Simulation summary

MgAg2SiSe4 (I-42m), +3% uniaxial strain along [001]
functional: r²SCAN
calculated lowest direct bandgap: 1.271 eV

LiScSTe (P3m1)
functional: HSE
calculated lowest direct bandgap: 2.268 eV

α-SnS (Pnma), +1% biaxial strain in the (100) plane
functional: v2-sregTM
remark: doubtful: the result may owe much to the strain of another method's geometry
calculated lowest direct bandgap: 1.342 eV
measured: unstrained SnS (orthorhombic puckered-layer (Pmcn), Pnma): smallest direct gap 1.28 eV (300 K, polarized reflection/transmission)

ordered Hg0.5Zn0.5Te (P-4m2), -3% biaxial strain in the (001) plane
functional: GW (G₀W₀@r2SCAN)
calculated lowest direct bandgap: 0.791 eV

K3H2F (I4/mmm)
functional: TPSS
calculated lowest direct bandgap: 4.519 eV

LaY2LuO6 (P3m1), -1.5% biaxial strain in the (0001) plane
functional: r²SCAN
calculated lowest direct bandgap: 4.587 eV

CdPb5S2Se4 (P1)
functional: HSE
calculated lowest direct bandgap: 0.988 eV

Al3P2As (Pmn21), on the lattice of Ga3P2As
functional: DFT-LDA
calculated lowest direct bandgap: 1.187 eV

LiHgBiF6 (P3)
functional: r2SCAN+D3(BJ)+SOC
calculated lowest direct bandgap: 4.199 eV

Ga2Te5 (I4/m), +2.4% biaxial strain in the (001) plane, other dimensions held
functional: HSE
calculated lowest direct bandgap: 1.849 eV
measured: Ga2Te5 (I4/m): smallest direct gap 1.36 eV (film, optical absorption corrected for scattering)

ordered In0.5Al0.5P0.5As0.5 (P3m1)
functional: TASK
calculated lowest direct bandgap: 2.018 eV

BeMg3STe3 (R3m)
functional: DFT-LDA
calculated lowest direct bandgap: 1.803 eV

Sc2ZnO4 (R3m), at 12 GPa
functional: RS-DDH
calculated lowest direct bandgap: 5.648 eV

AcAlF6 (R-3m), at 8 GPa
functional: r2SCAN0
calculated lowest direct bandgap: 11.74 eV

ordered AlP0.5As0.5 (Pmc21), +1.5% uniaxial strain along [100]
functional: HSE
calculated lowest direct bandgap: 2.315 eV

ordered SrZr0.5Ti0.5N2 (P4mm)
functional: TASK
calculated lowest direct bandgap: 1.645 eV

Ca3SSe2 (P-3m1), at 2 GPa
functional: DD-RSH-CAM
calculated lowest direct bandgap: 4.468 eV

LaN (P63/mmc)
functional: HSE
calculated lowest direct bandgap: 1.290 eV

GeCu2O4 (C2/c), -1.2% uniaxial strain along [100]
functional: HSE
calculated lowest direct bandgap: 3.764 eV
max. atomic spin moment ms: 0.760 μ_B
elastic strain energy: 1.345 meV atom⁻¹
uniaxial tensile stress (negative in compression): -3.211 GPa
measured: GeCu2O4 (I41/amd): ordered moment 0.89 μB (for Cu, roughly, at 2 K, by neutron diffraction, on a powder)

K2SnSe3 (P-1), -1.5% biaxial strain in the (001) plane
functional: mBEEF
calculated lowest direct bandgap: 2.257 eV

Cu2ZnSiSSe3 (Cm), +1.6% biaxial strain in the (001) plane, other dimensions held
functional: r²SCAN
calculated lowest direct bandgap: 0.844 eV

Al3PSb2 (P3m1), -0.8% uniaxial strain along [0001]
functional: LC-ωPBE
calculated lowest direct bandgap: 5.443 eV

ordered In0.25Ga0.75N (R3m)
functional: PBEsol0
calculated lowest direct bandgap: 2.499 eV
measured: In0.25Ga0.75N (alloy, wurtzite, P63mc): band gap 2.71 eV (film, spectroscopic ellipsometry)

Zn2PBr (I-42d), -1% uniaxial strain along [001]
functional: RS-DDH
calculated lowest direct bandgap: 3.041 eV

Sn3SeS5 (P3m1), +1.5% biaxial strain in the (0001) plane
functional: GW (G₀W₀@HSE06)
calculated lowest direct bandgap: 2.341 eV

BeCdO2 (I-42d), at 3 GPa
functional: N12-SX
calculated lowest direct bandgap: 3.169 eV

argutite (GeO2), -2% uniaxial strain along [001]
functional: QSGW
calculated lowest direct bandgap: 5.551 eV
measured: unstrained GeO2 (rutile, P42/mnm): band gap 4.68 eV

Li2SrI4 (C2/m), on the lattice of Li2CaI4
functional: HSE
calculated lowest direct bandgap: 5.153 eV

NaAsS2 (Pm)
functional: DFT-LDA
calculated lowest direct bandgap: 0.603 eV
measured: NaAsS2 (P21/c): band gap 2.23 eV

AlB5N6 (P3m1), +1.5% biaxial strain in the (0001) plane
functional: DD-RSH-CAM
calculated lowest direct bandgap: 7.504 eV

NaMgBi (R-3m)
functional: HSE
calculated lowest direct bandgap: 0.744 eV
directionally averaged hole effective mass (harmonic mean): 0.140 mₑ

OsSi4P4 (P1), -3% uniaxial strain along [010]
functional: GGA-PBEsol
calculated lowest direct bandgap: 1.703 eV